| formula | symmetry | system | theory | remark | result | measured |
|---|---|---|---|---|---|---|
| Nb3S4 | P63/m, No. 176 | substitutional Pt impurity at the Nb site, 1-in-12 replacement | GFN1-xTB (tight binding) | - | D(E) averaged from about 0.4 eV below to about 0.4 eV above EF 0.969 states/eV per atom | - |
| Mg2LaZn2 | I4/mmm | (100) surface, 8.6 Å film | DFT-LDA | doubtful: it includes the strain energy of another functional's geometry | surface energy 1.0 J m⁻² | - |
| In4P3As | P3m1 | - | PET-MAD-S 1.6 (machine-learned potential) | - | polycrystalline shear modulus in the Voigt-Reuss-Hill approximation 28.72 GPa; Young's modulus E in the Hill approximation 74.77 GPa; elastic stiffness coefficient c11 103.7 GPa; elastic stiffness coefficient c12 47.79 GPa; elastic stiffness coefficient c13 34.71 GPa; elastic stiffness coefficient c33 124.6 GPa | - |
| CuGeO3 | C2/m, No. 12 | two-dimensional structure, 1L nanosheet | EV93 | not the ground state | net spin moment 0.2 μ_B/atom | - |
| YBiO3 | R-3, No. 148 | - | DFT (PBEsol) | - | calculated band gap 2.5 eV | YBiO3 (defective fluorite-type cubic, Fm-3m): smallest direct gap = 3.6 eV (film, spectroscopic ellipsometry and optical transmission) |
| YH2Cl | P6/mmm, No. 191 | (11-20) facet, 15.2 Å thick layer | SCAN | - | E_vac − E_CBM 3.4 eV | - |
| Ba2MgB2S6 | C2/m | neutral Ba interstitial, 33-atom cell, from the pure elements | PET-OMat-S (machine-learned potential) | - | E_f -0.2 eV | - |
| FeCoPd2 | I4/mmm, No. 139 | (100) facet, 5.6 Å thick layer | DFT (r2SCAN) | - | D(E) averaged from about 0.2 eV below to about 0.2 eV above EF 0.779 states/eV per atom; spin polarization ratio near the Fermi energy -65.28 %; highest spin magnetic moment among all atomic sites 3.421 μB | - |
| Sr3AlO4H | I4/mcm, No. 140 | neutral Sr vacancy (10-fold site), 36-atom cell, μi = μi(pure element) | DFT (r2SCAN) | - | E_f 8.6 eV | - |
| Fe4Pt4Ni | I4/mmm, No. 139 | (110) facet, 11.4 Å thick layer | DFT (PBEsol) | - | surface energy 2.5 J m⁻² | - |
| Cu2ZnGeTe4 | I-42m, No. 121 | substitutional Co impurity at the Ge site, 1-in-4 replacement | DFT (PBEsol) | doubtful: the moment doesn't fit the electron count, so bands are partly filled on this k-mesh | total magnetic moment per cell 2.108 μB; highest spin magnetic moment among all atomic sites 1.461 μB | - |
| Y7CoIrTe2 | Cm, No. 8 | - | DFT-LDA | - | D(E) averaged from about 0.4 eV below to about 0.4 eV above EF 0.892 states/eV per atom | - |
| wolframite-type MgMoO4 | P2/c | Ir substituting for Mg, 1 in 4 | DFT (r2SCAN) | - | total magnetic moment per cell 1 μB; highest spin magnetic moment among all atomic sites 0.226 μB | - |
| Cu2Zn3 | Fdd2, No. 43 | (100) facet, 4.3 Å thick layer | optB88-vdW | - | calculated band gap 0.0 eV | - |
| Al2PAs | C2/m | neutral Al vacancy (next to 2 Al, 2 As and 4 P), 32-atom cell | r²SCAN+SOC | doubtful | D(E) averaged from about 0.4 eV below to about 0.4 eV above EF 0.312 states/eV per atom | - |
| Pb5Sn2S5Se2 | Cm | Ga substituting for Pb (site 1 of 5), 1 in 15 | DFT (PBEsol) | - | ΔE_sub 0.8 eV | - |
| TiVO4 | - | thin (110)-oriented layer, approximately 14 Å in thickness, {112}-oriented with respect to the parent tetragonal axes | hybrid DFT (HSE06) | doubtful | E_vac − E_CBM 4.8 eV | - |
| PbSnPo2 | R-3m | - | hybrid DFT (HSE06) | - | calculated band gap 0.2 eV | - |
| Y2Pt3PdGa4 | C222, No. 21 | - | rMS-RPBEl | - | D(E) averaged from about 0.4 eV below to about 0.4 eV above EF 0.517 states/eV per atom | - |
| Hg2SnSiAs4 | I-4, No. 82 | (100) facet, 12.0 Å thick layer | DFT (PBEsol) | - | valence band maximum below the vacuum level 5.0 eV | - |
| Ta3VCu2 | Amm2 | - | PET-OMAD-S (machine-learned potential) | - | mean atomic volume 15 Å³/atom | - |
| Nb3Ru5B2 | P4/mbm, No. 127 | neutral B vacancy, supercell of 40 atoms | hybrid DFT (HSE06) | - | D(E) averaged from about 0.4 eV below to about 0.4 eV above EF 0.228 states/eV per atom | - |
| AgCuF6 | R-3 | (11-20) surface, 5.2 Å film | DFT (PBEsol) | doubtful | calculated band gap 0.2 eV | - |
| VNi2Zn | P4/mmm, No. 123 | - | DFT (r2SCAN) | - | mean atomic volume 12 Å³/atom | - |
| Pt3Ag2Cu2 | C2/m, No. 12 | - | DFT (r2SCAN) | - | D(E) averaged from about 0.4 eV below to about 0.4 eV above EF 0.519 states/eV per atom | - |
| Ti2Pt2GeSi | Pm | Sb substituting for Si (site 3 of 4), 1 in 8 | hybrid DFT (HSE06) | - | calculated widest band gap in the vicinity of the Fermi level 1.578 eV; calculated gap between the highest occupied and lowest unoccupied levels 0.000 eV | - |
| Ca6NiAs2 | P-62m | neutral Ca vacancy (11-fold site), 27-atom cell, from the pure elements | MACE-MPA-0 (machine-learned potential) | - | E_f 0.9 eV | - |
| TiRhCu4 | F-43m, No. 216 | substitutional Nb impurity at the Ti site, 1-in-4 replacement | AM05 | - | D(E) averaged from about 0.4 eV below to about 0.4 eV above EF 0.587 states/eV per atom | - |
| Sn2Si5C | Pm, No. 6 | - | DFT (r2SCAN) | - | D(E) averaged from about 0.4 eV below to about 0.4 eV above EF 0.198 states/eV per atom | - |
| zinc-blende HgSe | - | substitutional As impurity at the Hg site, 1-in-16 replacement | hybrid DFT (HSE06) | - | calculated widest band gap in the vicinity of the Fermi level 0.591 eV; calculated gap between the highest occupied and lowest unoccupied levels 0.000 eV | undoped HgSe (F-43m): band gap = 0.0 eV (zero-gap material) |
| CaAu4Ag2 | I4/mmm, No. 139 | neutral Ag interstitial, supercell of 28 atoms | DFT (r2SCAN) | - | displacement d_max of the most displaced host atom 1.157 Å | - |
| Hf2Te3 | P21/m, No. 11 | (010) facet, 9.7 Å thick layer | SG4 | - | D(E) averaged from about 0.2 eV below to about 0.2 eV above EF 0.438 states/eV per atom | - |